First-principles data

When Hf₃CO₂ [Immm, #71] (biaxially strained by +1% in the (001) plane) is calculated with DFT-PBEsol, the mean atomic volume is 11.9 A^3/atom.
We ran SCAN on LiTaOsSi [F-43m, #216] and found that its mean atomic volume is 13.5 A^3/atom.
When GaAl₂N₃ [I-4m2, #119] (biaxially strained by -1% in the (001) plane) is calculated with DFT-PBEsol, the mean atomic volume is 10.7 A^3/atom.
We ran OFR2 on Cs₂TaOBrF₄ [I4mm, #107] and found that its mean atomic volume is 23.9 A^3/atom.
When K2NaLiSSe [Pmm2] (-0.5% biaxial strain in the (100) plane) is calculated with r2SCAN+D3(BJ), the mean atomic volume is 24.4 A^3/atom.
When TiRh₂ [Cmmm, #65] (biaxially strained by +1% in the (001) plane) is calculated with PET-OMAD-S (machine-learned potential), the mean atomic volume is 14.1 A^3/atom.
When unstrained CeO2 (Fm-3m) is measured, the volume is 13.20 Å³/atom (diffraction). We ran DFT-r2SCAN on ceria (CeO2) [Fm-3m] (+0.8% uniaxial strain along [110]) and found that its mean atomic volume is 13.4 A^3/atom.
When SrPtGe3 [I4mm] is calculated with DFT (LDA), the mean atomic volume is 19.7 A^3/atom.
When Mg₂Cd₂SeS₃ [P1, #1] is calculated with DFT-PBEsol, the mean atomic volume is 23.7 A^3/atom.
We ran PET-OMAD-S (machine-learned potential) on SrB₂C₂ [I4/mcm, #140] and found that its mean atomic volume is 11.6 A^3/atom.
We ran r2SCAN+rVV10 on Hf₂ZrSe₄Te₂ [P3m1, #156] and found that its mean atomic volume is 27.2 A^3/atom.
We ran OFR2 on Cu₂HgGeSSe₃ [Cm, #8] (P = 2 GPa) and found that its mean atomic volume is 21.4 A^3/atom.